First-principles data

| compound | symmetry | case | method | remark | result | experiment |
|---|---|---|---|---|---|---|
| MgMnP | P4/nmm | (100) surface, 3.7 Å film | DFT (LDA) | - | workfunction 4.22 eV | - |
| monoclinic Li2Na2NpO5 | #8 | Pt(Na) defect (site 1 of 2), site fraction 1/8 | LDA+U | - | total magnetic moment per cell 5 μ_B | - |
| trigonal MoPtS6Sn | #149 | - | HLE17 | - | calculated minimum direct energy gap 0.407 eV | - |
| orthorhombic Ir3RhSn2 | #31 | - | DFT (r2SCAN) | - | mean atomic volume 15.9 Å3/atom | - |
| monoclinic Ba3Ni2O6Zn | #5 | - | rigid-ion Morse (force field) | - | isotropic shear modulus μ (Hill approximation) 28.22 GPa; E_VRH 75.24 GPa; maximum zone-centre phonon frequency ω_max of the modelled cell 708.2 1/cm; mixing energy relative to BaZnO2 and BaNiO2 in the P3121 structure -0.019 meV/atom; ν_H 0.333; longitudinal wave velocity of the polycrystalline aggregate 4.503 km s⁻¹ | - |
| tetragonal Ga2PdSrZn | #119 | - | PET-OMat-S (machine-learned potential) | - | enthalpy of formation -0.52 eV per atom | - |
| tetragonal O6Ta2W | #136 | (001) face, 12.7 Å thick film | DFT (r2SCAN) | - | N(E) within ~0.2 eV of E_F 0.441 states/eV per atom | - |
| rhombohedral BiInMn2O6 | #146 | As(Bi) defect, site fraction 1/4 | DFT-PBEsol | - | total magnetic moment per cell 32 μ_B; highest spin moment of any atom 3.641 μ_B | - |
| monoclinic HfO8Zr3 | #8 | - | DFT (r2SCAN) | - | cell length a 11.39 Å; b 4.008 Å; cell parameter along the c axis 8.017 Å | - |
| orthorhombic Mo2STe3 | #25 | v(Mo)^{0} defect (site 2 of 4), supercell size: 24 atoms | PBEsol+DMFT | - | maximum dynamically screened moment of a d shell in the paramagnetic state 0.161 μ_B; largest instantaneous d-shell magnetic moment 1.801 μ_B | - |
| tetragonal Br5Cs2ITi | #107 | (100) face, 11.5 Å thick film | hybrid DFT (HSE06) | - | mean nearest-neighbor separation 2.816 Å; slab thickness between the outermost nuclei 11.38 Å; minimum atomic pair distance r_min 2.458 Å | - |
| orthorhombic CrHf2N3 | #71 | (001) face, 9.2 Å thick film | hybrid DFT (HSE06) | - | magnetic moment 0.59 μ_B/atom | - |
| monoclinic CdPb3SeTe3 | #8 | (010) face, 11.0 Å thick film | hybrid DFT (HSE06) | - | specific surface energy 0.31 J/m² | - |
| Pt5Pd | P4/mmm | Li substituting for Pd, 1 in 4 | hybrid DFT (HSE06) | - | energy of substitution -1.60 eV | - |
| orthorhombic AuCa2Pt4Sn3 | #21 | Cd(Sn) defect (5-fold site), site fraction 1/9 | DFT (r2SCAN) | - | cell length a 5.880 Å; b 5.893 Å; cell parameter along the c axis 12.28 Å; doped-site bond distance d_avg, averaged over the 5 nearest neighbours 2.733 Å; atomic volume change ΔΩ/Ω_0 0.190 % | - |
| CaHe2ZrF6 | Fm-3m | (110) surface, 9.0 Å film | hybrid DFT (HSE06) | - | ionization energy 9.89 eV | - |
| Cd5S3Se2 | Immm | Bi substituting for S (site 1 of 2), 1 in 9 | DFT (r2SCAN) | - | cell length a 3.965 Å; b 5.615 Å; cell parameter along the c axis 19.82 Å; doped-site bond distance d_avg, averaged over the 6 nearest neighbours 2.963 Å; atomic volume change ΔΩ/Ω_0 3.345 % | - |
| hexagonal zirconium monoxide | - | Mg(Zr) defect (6-fold site), site fraction 1/18 | DFT-PBEsol | - | energy of substitution 1.28 eV | - |
| RbCaCO3F | P-6m2 | (11-20) surface, 5.1 Å film | HSE12 | - | CBM depth below vacuum 1.18 eV | - |
| monoclinic AsCdPPb | #9 | (010) face, 12.9 Å thick film | WC | - | CBM depth below vacuum 4.59 eV | - |
| Yb2O2Se | P-3m1 | - | MACE-MPA-0 (machine-learned potential) | doubtful: it relaxed to a cell whose proportions differ from the given one's by over 8% | mean atomic volume 18.8 Å3/atom | volume = 16.41 Å³/atom (diffraction) |
| cubic Bi3Y4 | #220 | Sb(Bi) defect, site fraction 1/12 | PET-MAD-S 1.6 (machine-learned potential) | - | energy of substitution -0.56 eV | - |
| monoclinic Ga2In3N8Sc3 | #8 | v(In)^{0} defect (site 2 of 3), 48-atom supercell, referenced to the pure elements | DFT (r2SCAN) | - | defect formation energy 4.79 eV | - |
| trigonal CS2V2 | #164 | free-standing 2D crystal, 2L | r2SCAN+D3(BJ) | - | N(E) within ~0.2 eV of E_F 0.327 states/eV per atom | - |
| trigonal Ba2S3Sr | #164 | - | DFT (LDA) | - | electron effective mass 0.43 m₀ | - |
| Au2Al | Cmc21 | neutral Au vacancy (10-fold site), 36-atom cell | DFT-PBEsol | - | N(E) within ~0.4 eV of E_F 0.300 states/eV per atom | - |
| monoclinic CoPdY4 | #15 | (001) face, 10.2 Å thick film | DFT-PBEsol | - | calculated band gap 0.00 eV | - |
| Au9Sn | C2/m | - | DFT-PBEsol | - | cell length a 9.325 Å; b 4.151 Å; cell parameter along the c axis 9.080 Å; mass density 17.88 g/cm^3; mean nearest-neighbor separation 2.872 Å; β (conventional cell) 91.79 degrees | - |
| hexagonal GeSi2Ti6 | #189 | (10-10) face, 11.9 Å thick film | PET-OMat-S (machine-learned potential) | - | specific surface energy 2.15 J/m² | - |
| IrNb2Pd | - | thin (110)-oriented layer, ≈8 Å thick, Nb → Ta substitution at the outermost Nb sites | vdW-DF2 | - | N(E) within ~0.2 eV of E_F 0.851 states/eV per atom | - |
| orthorhombic cadmium orthosilicate | #70 | (001) face, 14.8 Å thick film | MACE-MPA-0 (machine-learned potential) | - | specific surface energy 0.74 J/m² | - |
| tetragonal Sb2Sc2YZr | #107 | v(Sb)^{0} defect (next to 4 Sc, 4 Y and 1 Zr), 30-atom supercell, referenced to the pure elements | SCAN | doubtful: it includes the strain energy of another functional's geometry | defect formation energy 4.22 eV | - |